First-principles data

## CaYAsS (P4/mmm)
SevenNet-l3i5 (machine-learned potential) results
volume per atom: 24.1 Å³/atom

## Al₃Ga₂AsSb₄ (Cm)
PBEsol results
volume per atom: 27.7 Å³/atom

## Ga₃AlN₄ (Pm)
GFN1-xTB (tight binding) results
volume per atom: 12.8 Å³/atom

## Hf4ZrTiN4 (Pm)
PBE results
volume per atom: 13.6 Å³/atom

## SnGe₃ (Cc)
PBE results
volume per atom: 25.1 Å³/atom

## CuAu-ordered InGaSb₂ (P4̄m2)
MACE-MPA-0+D3(BJ) (machine-learned potential) results
volume per atom: 31.6 Å³/atom

## AlW₂ (Fmmm)
EAM (force field) results
remark: doubtful: it relaxed to a cell whose proportions differ from the given one's by over 8%
volume per atom: 16.7 Å³/atom

## BaSrHfTiO₆ (Pmmm)
MACE-MPA-0 (machine-learned potential) results
volume per atom: 13.6 Å³/atom

## SiGe (P2₁)
SevenNet-l3i5 (machine-learned potential) results
volume per atom: 23.7 Å³/atom

## CdZn3Te4 (Pm)
PBEsol results
volume per atom: 29.4 Å³/atom

## ZnAl2O4 spinel (Fd-3m)
LDA results
volume per atom: 9.2 Å³/atom
observed: volume = 9.44 Å³/atom (diffraction)

## silver indium ditelluride (R3m)
WC results
volume per atom: 34.0 Å³/atom
observed: AgInTe2 (I-42d): volume = 33.02 Å³/atom (diffraction)

## In₂Ga₂P₂SbAs (Pm)
LDA results
volume per atom: 24.9 Å³/atom

## Hf₅Zr₃Si₈ (C2)
PBE results
volume per atom: 17.3 Å³/atom

## PdTa₂S₃Se₃ (Cm)
PBE+D3(BJ) results
volume per atom: 20.0 Å³/atom

## α-cristobalite SiO2 (P41212)
non-SCC DFTB (tight binding) results
volume per atom: 13.5 Å³/atom
observed: volume = 14.40 Å³/atom (338 K, diffraction)